## HfZrN2Cl2, Te substituting for Cl (next to 3 Hf and 3 N) in a sheet, 1 in 8
PBEsol results
work function: 5.95 eV

## TaHfSi (Fmmm)
WC results
remark: doubtful: it includes the strain energy of another functional's geometry
formation energy: -0.69 eV per atom

## HfAlN2F (P-6m2)
PBE results
lattice constant a: 3.337 Å
lattice constant c: 6.111 Å
density: 7.112 g/cm³
mean distance to the nearest neighbour: 1.945 Å
shortest distance between two atoms: 1.840 Å

## zinc-blende CdS (F-43m), (110) surface, 12.4 Å film
HSE06 results
ionization energy: 6.62 eV
experiment: CdS (phase not stated): ionisation energy 6.7 eV (single crystal, (110) face, 1x1 surface)

## SnZnO3(001) surface (C2/m), t_film = 12.0 Å
optB88-vdW results
remark: doubtful: it includes the strain energy of another functional's geometry
surface energy: 0.89 J/m²

## NbN(110) surface (I41md), t_film = 7.2 Å
PBE results
remark: doubtful: the gap is so narrow that the bands may be crossed or inverted
calculated band gap: 0.12 eV
experiment: bulk NbN (Fm-3m): band gap 0 eV (a metal, no gap)

## rock salt NaCl(110) surface (Fm-3m), t_film = 21.8 Å
PBE+D4 results
remark: doubtful: it includes the strain energy of another functional's geometry
surface energy: 0.42 J/m²
experiment: NaCl (Fm-3m): surface energy 0.3 J/m² (single crystal)

## PbPd2Y2(100) surface (P4/mbm), t_film = 7.7 Å
r2SCAN results
mean distance to the nearest neighbour: 2.867 Å
distance between the film's outermost nuclei: 5.972 Å
shortest distance between two atoms: 2.778 Å